DFT results

Crystal  Symmetry  experiment  Functional  Atomic volume [A^3/atom]
RbO4Cl  F-43m  volume 18.65 Å³/atom (diffraction)  PET-OMat-S+D3(BJ) (machine-learned potential)  18.8